First-principles data

We ran PBEsol on substitutional arsenic on the sulfur site (As<sub>S</sub>) in a sheet of TiSSe (1 in every 12 substituted) and found that its length of lattice vector a is 3.414 Å, its thickness between the outermost atoms is 3.171 Å, its ⟨d⟩ from the doped site to its 3 NNs is 2.491 Å and its ΔA<sub>atom</sub>/A<sub>atom</sub> is -0.006 %.

When substitutional arsenic on the sulfur site (As<sub>S</sub>) (site 4 of 4) in TaSn<sub>3</sub>S<sub>8</sub> (P-3m1, trigonal) (1 in every 24 substituted) is calculated with optB88-vdW, the DOS near E<sub>F</sub> (about ±0.4 eV) is 0.281 states/eV per atom.

When ordered Cd<sub>0.25</sub>Zn<sub>0.75</sub>S (P-4m2, tetragonal) is calculated with r2SCAN, the length of lattice vector a is 3.878 Å and the c-axis lattice parameter is 11.12 Å.

When K<sub>2</sub>NaMnCl<sub>6</sub> (I4/m, tetragonal) is calculated with PBEsol+U, the largest local magnetic moment (spin contribution) is 3.991 Bohr magnetons.

When a film, in (110) orientation, of MgGeO<sub>3</sub> (~8 Å thick, outermost O replaced by S) is calculated with HSE06, the electron affinity is 4.82 eV.

When YPd<sub>2</sub>Sn (P6<sub>3</sub>/mmc, hexagonal) is calculated with PBEsol, the elastic stiffness coefficient c<sub>33</sub> is 170.2 GPa, the elastic stiffness coefficient c<sub>44</sub> is 39.10 GPa, the Poisson's ratio from the Hill-averaged bulk and shear moduli is 0.327, the v<sub>L</sub> (polycrystal) is 4.534 km s⁻¹, the transverse sound velocity v<sub>t</sub> of the polycrystalline aggregate is 2.298 km s⁻¹ and the Debye temperature from elastic constants is 284.3 K. In experiments on YPd2Sn (cubic L21 Heusler, Fm-3m), the Debye temperature is 210 K (ceramic, calorimetric, relaxation calorimetry).

When the Sc<sub>3</sub>Au<sub>2</sub>Ga<sub>4</sub>(001) surface (C2/m, monoclinic) (film thickness 7.3 Å) is calculated with r2SCAN+SOC, the DOS near E<sub>F</sub> (about ±0.2 eV) is 0.506 states/eV per atom.

We ran PET-OMat-S (machine-learned potential) on Hf<sub>5</sub>PtZn<sub>4</sub> (P4/mmm, tetragonal) and found that its cell volume per atom is 18.1 Å3/atom.